DFT results

* CuBiS2 (R-3m): PBEsol cell volume per atom 26.7 Å³ per atom [experiment: CuBiS2 (Pnma): volume = 21.81 Å³/atom (diffraction)]
* BaAg4Zn4(001) (I4/m), 9.1 Å thick layer: HSE06 computed bandgap 0.00 eV
* InCrS3, sheet: PBEsol+SOC largest on-site spin moment 2.916 μ_B, maximum magnitude of the site-projected orbital moment 0.024 μ_B
* PtAl4Si (P4/mmm): SCAN+rVV10 electronic DOS in a window of about ±0.4 eV centered on the Fermi energy 0.281 states/eV per atom